DFT (r2SCAN) gives Sr10As2Se7 [P-1, No. 2] a net magnetic moment μ of 0.0 μ_B/atom.
DD-RSH-CAM with spin-orbit coupling predicts that TlSb3(N3)12 [P1, No. 1] has a computed band gap of 2.3 eV.
DFT (r2SCAN) gives Ac4Ti3O12 (actinium titanium oxide) [P63, No. 173] a density of 8.22 g cm⁻³, a decomposition energy (negative if stable) of 33 meV/atom and an atomization energy per atom of 6.89 eV per atom.
DFT (r2SCAN) gives the (100) facet of Nb3V7O20 (niobium vanadium oxide) [Cm, No. 8] a γ_surf of 0.8 J/m^2.
DFT (PBEsol) predicts that K2BeSnSe4 (potassium beryllium tin selenide) [I-42m, No. 121] has a density of 4.26 g cm⁻³ and a decomposition energy (negative if stable) of 32 meV/atom.
DFT (r2SCAN) gives AuScW2O8 (gold scandium tungsten oxide) [C2/c, No. 15] a cell volume per atom of 13 A^3/atom.
Experimentally, Nb5Te4 (I4/m) has a volume of 21.63 Å³/atom (diffraction). r2SCAN+rVV10 gives Nb5Te4 (niobium telluride) [I4/m, No. 87] a cell volume per atom of 22 A^3/atom.
DFT (r2SCAN) predicts that NiCr3Ru4(BO3)8 [P1, No. 1] has a shear modulus of 108 GPa and an E of 276 GPa.